Calculated properties

galena (lead monosulfide) by HSE06 => computed widest gap near the Fermi level 0.807 eV, computed gap between filled and empty levels 0.807 eV; vs measured: band gap = 0.41 eV (bulk)
BaPbAlTaO6 [I-4m2] by GGA-PBE => computed widest gap near the Fermi level 3.406 eV, computed gap between filled and empty levels 3.406 eV
CsAuO [I4/mmm], substitutional F impurity at the O site, 25% F-doped by GGA-PBE => computed widest gap near the Fermi level 0.891 eV, computed gap between filled and empty levels 0.244 eV
Al4Te2SeS [Pm], +0.5% biaxial strain in the (100) plane, indexed on the ordered cell by HSE06@PBE => computed widest gap near the Fermi level 2.109 eV, computed gap between filled and empty levels 2.109 eV
ZrSiC2 [P63mc] by rSCAN => computed widest gap near the Fermi level 0.925 eV, computed gap between filled and empty levels 0.925 eV
ordered Hf0.5Ti0.5O2 [I-4m2], substitutional F impurity at the O site (next to 1 Hf and 2 Ti), on 1 of 20 sublattice sites by LDA => computed widest gap near the Fermi level 2.636 eV, computed gap between filled and empty levels 0.000 eV; vs measured: Hf0.5Ti0.5O2 (orthorhombic, Pbcn): optical gap = 3.42 eV (film, annealed, indirect allowed transition, XPS Hf:Ti 0.38:0.62, optical absorption)
diindium trioxide (In2O3) [Pbca], substitutional Zn impurity at the In site (site 1 of 2), on 1 of 16 sublattice sites by HSEsol => computed widest gap near the Fermi level 1.406 eV, computed gap between filled and empty levels 0.311 eV, net spin moment of the cell 1 μB, largest spin moment on one atom 0.251 μB; vs measured: undoped In2O3 (cubic, Ia-3): band gap = 2.8 eV (direct)
ordered Ge1.5Si1.5N4 [P-6], substitutional Ga impurity at the Ge site, on 1 of 6 sublattice sites by GGA-PBEsol (remark: doubtful: the moment doesn't fit the electron count, so bands are partly filled on this k-mesh) => computed widest gap near the Fermi level 3.037 eV, computed gap between filled and empty levels 0.000 eV
melilite-type Ba2ZnGe2O7, substitutional Sb impurity at the Ge site, on 1 of 4 sublattice sites by mBJ (remark: doubtful) => computed widest gap near the Fermi level 2.047 eV
NaLiTaNbO6 [R3], Co substituting for Li, 1 in 4 by GGA-PBE => computed widest gap near the Fermi level 1.412 eV, computed gap between filled and empty levels 0.411 eV
lithium hexafluoroniobate (LiNbF6) [R-3] by LDA (remark: doubtful: it relaxed to a cell whose proportions differ from the given one's by over 8%) => computed widest gap near the Fermi level 5.483 eV, computed gap between filled and empty levels 5.483 eV
GeTi3O8 [C222] by GGA-PBEsol => computed widest gap near the Fermi level 2.404 eV, computed gap between filled and empty levels 2.404 eV
MgCd2ZnO4 [Pm] by HSE06@PBE => computed widest gap near the Fermi level 1.999 eV, computed gap between filled and empty levels 1.999 eV
barium zinc tungstate (Ba2ZnWO6) [Fm-3m], neutral Zn-on-W antisite, supercell size: 40 atoms by r²SCAN => computed widest gap near the Fermi level 3.097 eV, computed gap between filled and empty levels 0.000 eV
Ge5SiN8 [R-3m], S substituting for N (next to 4 Ge), 1 in 16 by PBE+D3 (remark: doubtful) => computed widest gap near the Fermi level 0.555 eV
magnesium scandium sulfide (MgSc2S4) [I41/amd], substitutional In impurity at the Sc site, on 1 of 8 sublattice sites by GGA-PBEsol => computed widest gap near the Fermi level 1.490 eV, computed gap between filled and empty levels 1.490 eV; vs measured: undoped MgSc2S4 (Fd-3m): band gap = 3.0 eV (powder, 300 K, optical)